Computed values

As measured, Ba2N (R-3m) has a = 4.029, c = 22.425 Å (293 K, diffraction). At the r2SCAN+D3(BJ) level, Ba$_{2}$N in R$\bar{3}$m (remark: doubtful) shows an a of 3.982 Å.

At the PBE+U level, KCr$_{2}$F$_{7}$ in Cmmm shows an a of 6.281 Å, a unit cell dimension b of 11.15 Å and a c of 3.895 Å.

Experiment gives LaCuOS (P4/nmm) a = 3.994, c = 8.521 Å and a density of 6.14 g/cm³ (measured density). According to GGA-PBEsol, LaCuOS in P4/nmm has an a of 3.936 Å, a c of 8.380 Å, a calculated density of 6.408 g/cm^3 and an average nearest-neighbor distance of 2.360 Å.

According to GGA-PBE, Fe$_{3}$Co in Cmmm has an a of 2.837 Å, a unit cell dimension b of 4.029 Å, a c of 8.048 Å, a calculated density of 8.175 g/cm^3, an average nearest-neighbor distance of 2.453 Å and a smallest first-neighbour distance of iron of 2.449 Å.

According to GGA-PBEsol, Ag$_{2}$NiGeO$_{4}$ in Pmm2 (-2% biaxial strain in the (001) plane) has an a of 2.789 Å, a unit cell dimension b of 3.688 Å, a c of 8.974 Å, a calculated density of 7.394 g/cm^3, an average nearest-neighbor distance of 1.997 Å and a smallest first-neighbour distance of oxygen of 1.833 Å.

According to r²SCAN, ScCdInO$_{4}$ in R3m has an a of 3.458 Å, a c of 27.83 Å, a calculated density of 5.810 g/cm^3 and an average nearest-neighbor distance of 2.111 Å.

At the GGA-PBEsol level, TiMoCN in P3m1 shows an a of 2.905 Å, a c of 10.97 Å, a calculated density of 7.035 g/cm^3, an average nearest-neighbor distance of 2.142 Å, a smallest first-neighbour distance of nitrogen of 2.156 Å and a longest center-to-vertex distance in the N coordination polyhedron of 2.217 Å.

At the PBE+U level, PbNi$_{2}$TlF$_{9}$ in C2/c shows an a of 6.777 Å, a unit cell dimension b of 13.70 Å, a c of 7.851 Å and an angle β between the conventional lattice vectors a and c of 90.80 degrees.

At the GGA-PBEsol level, SnSiO4 in Cmmm (-1.6% uniaxial strain along [100]) shows an a of 6.175 Å, a unit cell dimension b of 6.432 Å, a c of 2.980 Å, a calculated density of 5.914 g/cm^3, an average nearest-neighbor distance of 1.829 Å and a smallest first-neighbour distance of silicon of 1.735 Å.

According to r²SCAN, Hf2Zr3Ti3Si8 in Pmm2 (at 3 GPa) has an a of 3.727 Å, a unit cell dimension b of 7.496 Å, a c of 9.394 Å, a calculated density of 6.320 g/cm^3, an average nearest-neighbor distance of 2.631 Å and a smallest first-neighbour distance of hafnium of 2.656 Å.

At the GGA-PBEsol level, Co$_{7}$Cu in C2/m shows an a of 7.770 Å, a unit cell dimension b of 3.497 Å, a c of 6.980 Å, a calculated density of 9.322 g/cm^3, an average nearest-neighbor distance of 2.437 Å and an angle β between the conventional lattice vectors a and c of 116.6 degrees.

According to GGA-PBE, CdHgSSe in P3m1 (-0.75% uniaxial strain along [11-20]) has an a of 4.317 Å, a c of 7.066 Å, a calculated density of 6.208 g/cm^3, an average nearest-neighbor distance of 2.619 Å, a smallest first-neighbour distance of selenium of 2.681 Å and a longest center-to-vertex distance in the Se coordination polyhedron of 2.702 Å.

At the GGA-PBEsol level, ZrMoP2 in Imm2 shows an a of 3.247 Å, a unit cell dimension b of 3.405 Å, a c of 11.55 Å, a calculated density of 6.481 g/cm^3, an average nearest-neighbor distance of 2.492 Å and a smallest first-neighbour distance of phosphorus of 2.431 Å.

In the lab, CoNi2S4 (spinel, Fd-3m) at ambient pressure shows a = 9.418 Å. According to GGA-PBEsol, spinel CoNi$_{2}$S$_{4}$ (at 12 GPa) has an a of 9.026 Å, a calculated density of 5.503 g/cm^3, an average nearest-neighbor distance of 2.092 Å, a smallest first-neighbour distance of cobalt of 2.047 Å, a longest center-to-vertex distance in the Co coordination polyhedron of 2.047 Å and a relative change in volume ΔV/V$_{0}$ of -6.812 %.

When Mo4GaSe8 (F-43m) is measured, a = 10.165 Å (100 K, diffraction). According to GGA-PBEsol, Mo$_{4}$GaSe$_{8}$ in F$\bar{4}$3m has an a of 10.12 Å, a calculated density of 6.957 g/cm^3, an average nearest-neighbor distance of 2.438 Å, a smallest first-neighbour distance of gallium of 2.411 Å and a longest center-to-vertex distance in the Ga coordination polyhedron of 2.411 Å.

According to r²SCAN, TaNbGa6 in P4/mmm (+1.5% biaxial strain in the (001) plane) has an a of 3.846 Å, a c of 8.633 Å, a calculated density of 9.000 g/cm^3, an average nearest-neighbor distance of 2.720 Å, a smallest first-neighbour distance of tantalum of 2.720 Å and a longest center-to-vertex distance in the Ta coordination polyhedron of 2.887 Å.

At the DFT-LDA level, Ge$_{3}$Si$_{3}$N$_{8}$ in C2 (-2.4% uniaxial strain along [001]) shows an a of 9.247 Å, a unit cell dimension b of 6.654 Å, a c of 6.387 Å, a calculated density of 4.825 g/cm^3, an average nearest-neighbor distance of 1.750 Å and a smallest first-neighbour distance of silicon of 1.719 Å.

According to GGA-PBE, hexagonal Ga2 Nd1 Ni3 in P-62m has an a of 8.894 Å and a c of 4.116 Å.

At the GGA-PBE level, a 2D sheet of PtS$_{2}$ shows an a of 3.574 Å, an average nearest-neighbor distance of 2.403 Å and an out-of-plane distance between the outermost atoms of 2.463 Å.

According to r2SCAN+D3(BJ), Hg$_{2}$ClI in I4mm (+3% uniaxial strain along [110]) has an a of 4.826 Å, a c of 11.29 Å, a calculated density of 7.121 g/cm^3, an average nearest-neighbor distance of 2.559 Å, a smallest first-neighbour distance of iodine of 2.717 Å and a longest center-to-vertex distance in the I coordination polyhedron of 2.717 Å.

At the GGA-PBE level, CdHgSeTe in R3m (+1% biaxial strain in the (0001) plane) shows an a of 4.599 Å, a c of 22.10 Å, a calculated density of 6.393 g/cm^3, an average nearest-neighbor distance of 2.762 Å, a smallest first-neighbour distance of selenium of 2.722 Å and a longest center-to-vertex distance in the Se coordination polyhedron of 2.759 Å.

At the GGA-PBE level, Fe$_{3}$AlO$_{6}$ in R3 (+0.8% uniaxial strain along [0001]) shows an a of 4.965 Å, a c of 13.82 Å, a calculated density of 4.904 g/cm^3, an average nearest-neighbor distance of 1.914 Å, a smallest first-neighbour distance of aluminum of 1.887 Å and a longest center-to-vertex distance in the Al coordination polyhedron of 1.984 Å.

At the GGA-PBEsol level, AgCu$_{2}$Al in P$\bar{6}$m2 shows an a of 2.760 Å, a c of 8.300 Å, a calculated density of 7.941 g/cm^3 and an average nearest-neighbor distance of 2.572 Å.

At the GGA-PBE level, InAl$_{3}$N$_{4}$ in P$\bar{6}$m2 shows an a of 3.461 Å, a c of 8.929 Å, a calculated density of 4.514 g/cm^3 and an average nearest-neighbor distance of 1.998 Å.